formula	space group	case	method	remark	result	measured
L10 CuNi	-	-	PBEsol	-	avg. Fermi velocity v_F 2.847 10⁵ m/s	-
nickeline (NiAs)	P63/mmc	started as P63/mmc	PBE	doubtful	avg. Fermi velocity v_F 5.320 10⁵ m/s	-
manganese telluride (MnTe)	P63/mmc	-	PBE	-	avg. Fermi velocity v_F 3.301 10⁵ m/s; maximum site-projected spin moment 3.775 μB	ordered moment 4.62 μB (for Mn, at 2 K, by neutron diffraction, on a single crystal)
CdLi	Pm-3m	-	RPBE	doubtful	avg. Fermi velocity v_F 10.95 10⁵ m/s	-